wurtzite AlSb, pressure: 0.5 GPa by MACE-MPA-0 (machine-learned potential) → second-order elastic constant C44 22.48 GPa, Poisson's ratio νH in the Hill approximation 0.305, polycrystalline P-wave velocity 4.566 km s⁻¹, S-wave velocity of the polycrystalline material 2.418 km s⁻¹, Debye temperature from elastic constants 259.9 K; vs expt.: AlSb (F-43m) at ambient pressure: Poisson's ratio 0.268 (isotropic average of measured elastic constants), longitudinal speed of sound 4.85 km/s (298 K), transverse speed of sound 2.84 km/s; AlSb (zincblende, F-43m) at ambient pressure: Debye temperature 292 K (300 K)
cubic Ag6SbAsO8 in P23 by PBEsol → average volume per atom 14.6 A^3/atom
B20 CoSi, -4.5% strain applied along the [110] axis by PBEsol → mass density 6.988 g/cc, nearest-neighbor distance averaged over all atoms 2.260 angstrom, minimum first-shell distance around Si 2.248 angstrom, longest center-to-vertex distance in the Si coordination polyhedron 2.748 angstrom; vs expt.: unstrained CoSi (cubic, P213): density 6.65 g/cm³
cubic ZnS, biaxially strained by -1% in the (001) plane by LDA → energy difference ΔE with respect to the unstrained lattice 1.335 meV per atom, half-trace of the in-plane stress tensor (compression negative) -1.051 GPa
hexagonal close-packed Al, biaxially strained by -1% in the (0001) plane by PET-OMat-S (machine-learned potential) → frequency of the lowest Γ-point optical mode (negative values denote imaginary frequencies) 114.4 cm-1
cubic TiNbBr6 in Fm-3m, pressure: 1 GPa by PBEsol → calculated band gap 0.00 eV
tetragonal Pb2ScNbO6 in P4/mmm by HSE06 → calculated band gap 2.43 eV; vs expt.: Pb2ScNbO6 (alloy, Pm-3m): band gap 3.2 eV (optical absorption edge)
cubic TiO2 in Fd-3m, +2.4% (001) biaxial strain, out-of-plane dimension fixed by PBE → conduction-band effective mass 0.98 m₀; vs expt.: unstrained TiO2 (anatase, I41/amd): electron mass 1 m_e (smallest effective mass, slightly oxygen-deficient)
GeSiO4 in Cmmm, -2% uniaxial strain along [100] by LDA → average volume per atom 8.3 A^3/atom
cubic ZrNF in F-43m, -0.5% strain applied along the [001] axis by HSE06@PBE → calculated minimum vertical band gap 5.448 eV
half-Heusler HfNiPb by PBE (remark: without LO-TO splitting) → highest-frequency Γ mode without LO–TO splitting 204 cm-1
α-quartz GeO2 in P3121, +0.75% strain applied along the [11-20] axis by HSE06 → calculated band gap 5.07 eV; vs expt.: unstrained GeO2 (hexagonal, quartz type, P3121): band gap 6.6 eV
NaLaZr2O6 in Imm2, +3.6% biaxial strain in the (001) plane by r²SCAN → energy difference ΔE with respect to the unstrained lattice 26.33 meV per atom, half-trace of the in-plane stress tensor (compression negative) 8.213 GPa
trigonal Mg3SeTe2 in P-3m1 by r²SCAN → conduction-band effective mass 0.25 m₀
orthorhombic CsNbO3 in Amm2 by TPSS → conduction-band effective mass 1.06 m₀
Ag5NiSn2 in Pmm2 by LAK → electronic density of states near the Fermi level (within about 0.2 eV) 0.374 states/eV per atom
MgScGaO4 in R3m, -1.6% biaxial strain in the (0001) plane by PBEsol → out-of-plane strain ε⊥ for the (0001) orientation 1.578 %
tetragonal BaSrZrSnO6 in P42/mmc by PBE0@PBE → calculated band gap 6.87 eV
rhombohedral Ga5InN6 in R3 by mBJ → calculated band gap 2.51 eV
AgYS2 in R-3m by RPBE → average volume per atom 22.6 A^3/atom
L21 Ni2ZnGe by RPBE → formation energy -0.20 eV/atom
Ge7Si5 in Cm by PET-OMat-S (machine-learned potential) → frequency of the lowest Γ-point optical mode (negative values denote imaginary frequencies) 65.58 cm-1
VCl3, two-dimensional (2D) nanosheet, biaxial in-plane strain ε = +4.5% by r²SCAN → WF 6.19 eV
Cd4HgTe5 in Imm2 by LDA → average volume per atom 33.6 A^3/atom
monoclinic Cd6SSe2Te3 in Cm by PBE → average volume per atom 32.3 A^3/atom
cubic BaPbO3 by r²SCAN (remark: doubtful: it includes the strain energy of another functional's geometry) → formation energy -1.94 eV/atom
monoclinic Y2GeSiO7 in Cm, +1.5% strain applied along the [001] axis by LDA → conduction-band effective mass 0.47 m₀
hexagonal HfWN2 in P-6m2, +1.12% [0001]/[11-20] shear strain by PBEsol → nearest-neighbor distance averaged over all atoms 2.166 angstrom, minimum first-shell distance around Hf 2.278 angstrom, longest center-to-vertex distance in the Hf coordination polyhedron 2.308 angstrom
hexagonal HfTi3AlN3 in P-6m2 by LAK (remark: doubtful: it includes the strain energy of another functional's geometry) → formation energy -1.51 eV/atom
hexagonal CoAg in P-6m2, uniaxial strain ∥ [11-20]: -3%, transverse dimensions constant by WC → net spin moment 0.88 Bohr magnetons per atom
hcp Au in P63/mmc by optB88-vdW → bulk elastic modulus 167 GPa; vs expt.: Au (fcc, Fm-3m): bulk modulus 167 GPa (298 K)
CdZnTe2 in P3m1 by PBEsol (remark: without LO-TO splitting) → highest-frequency Γ mode without LO–TO splitting 173 cm-1